First-principles data

Calculations on MgZnSe$_{2}$ [R3m] with DFT-LDA yield a mean atomic volume of 23.5 Å³/atom. Calculations on Zn$_{8}$SeTe$_{7}$ [R3m] with MACE-MPA-0 (machine-learned potential) yield a mean atomic volume of 29.1 Å³/atom. With DFT (PBEsol), we obtain for Ag$_{9}$Au [Pmmm] a mean atomic volume of 16.7 Å³/atom. Experimentally, unstrained Mg3BN3 (P63/mmc) has a volume of 12.46 Å³/atom (diffraction). With PET-MAD-S 1.6 (machine-learned potential), we obtain for Mg$_{3}$BN$_{3}$ [P4/mmm] ((100)-plane biaxial strain: -0.75%) a mean atomic volume of 10.6 Å³/atom. Calculations on VTi2NbO8 [Cmm2] with DFT (PBEsol) yield a mean atomic volume of 10.6 Å³/atom. With DFT (PBEsol), we obtain for NiSeO$_{3}$ [Pnma] ((001)-plane biaxial strain: -1.5%) (remark: not the ground state) a mean atomic volume of 10.4 Å³/atom. In the lab, unstrained La6UO12 (R-3) shows a volume of 16.62 Å³/atom (diffraction). Calculations on La$_{6}$UO$_{12}$ [R$\bar{3}$] ((0001)-plane biaxial strain: +1%) with PET-MAD-S 1.6+D3(BJ) (machine-learned potential) yield a mean atomic volume of 16.5 Å³/atom. Calculations on CoPt2Ni6 [C2/m] with EAM (force field) yield a mean atomic volume of 11.4 Å³/atom.